Calculated properties

| Compound | Space group | System | experiment | Theory | Mean atomic volume [Å³ per atom] |
|---|---|---|---|---|---|
| CaIrTe3 | Cmcm | no spin | - | r²SCAN | 26.0 |
| GaO2Ta | Pmm2, orthorhombic | - | - | r²SCAN | 15.0 |
| Hg2Se2Sn | R-3m, rhombohedral | - | - | r2SCAN+rVV10 | 24.9 |
| N2O7W | Cm, monoclinic | - | - | r2SCAN+rVV10 | 13.6 |
| C35Os8Ta36 | P-3, trigonal | no spin | - | r²SCAN | 11.6 |
| N5ScZr3 | P63/mmc, hexagonal | - | - | r²SCAN | 14.4 |
| ZrTi2N3 | Immm | - | - | r²SCAN | 10.4 |
| LaNbSe4 | P21/c, monoclinic | - | - | r2SCAN+rVV10 | 25.4 |
| CdCu2GeSe3Te | Cm, monoclinic | - | - | r2SCAN+rVV10 | 24.1 |
| GaNbO5Sb | P-1, triclinic | - | - | r2SCAN+rVV10 | 12.6 |
| ordered Zr0.5Ti0.5Fe2 | F-43m, cubic | - | - | r²SCAN | 14.1 |
| Al2Fe3Si4 | Cmcm, orthorhombic | - | volume 12.81 Å³/atom (293 K, diffraction) | r²SCAN | 12.2 |
| NbSi2Zr | Pbam, orthorhombic | - | - | r²SCAN | 17.3 |
| AlO5RuV | Cc, monoclinic | - | - | r2SCAN+U | 9.6 |
| Ca2MgCdAs2I2 | P3m1 | - | - | HSE06 | 31.6 |
| F7Sr2Y | Cm, monoclinic | - | - | r²SCAN | 13.9 |
| Ge3Ni | P-3m1, trigonal | no spin | - | r²SCAN | 17.4 |
| LiN4TaW | Pmn21, orthorhombic | - | - | r²SCAN | 13.0 |
| AlIrO3 | P63/mmc, hexagonal | - | - | r²SCAN | 9.9 |
| Cr2Si | P31m, trigonal | - | - | r²SCAN | 12.8 |
| Al11FeMn3 | P1, triclinic | - | - | r²SCAN | 14.1 |
| C2TiV2 | Immm, orthorhombic | - | - | r²SCAN | 11.1 |
| O6ReSr2Zr | I4/m, tetragonal | - | - | r²SCAN | 13.3 |
| Cu2O4Si | P42/nnm, tetragonal | - | - | r2SCAN+U+rVV10 | 10.9 |
| NO3P2ScTh3 | P21/m, monoclinic | - | - | r²SCAN | 17.9 |
| CuIrO3 | P21, monoclinic | - | - | r²SCAN | 10.3 |
| AlNi4PSe4 | P-3m1, trigonal | - | - | r2SCAN+rVV10 | 17.2 |
| Y2Zn2Se5 | Cm | - | - | r2SCAN+rVV10 | 25.8 |
| Bi5Ge2 | C2/m, monoclinic | - | - | r2SCAN+rVV10 | 34.2 |
| AgBSe3Zn | P21, monoclinic | - | - | r2SCAN+rVV10 | 20.2 |
| Mn2Sb4Zn3 | Pm, monoclinic | - | - | r2SCAN+rVV10 | 22.3 |
| Mn2AlC | R-3m | - | - | GGA-PBEsol | 10.7 |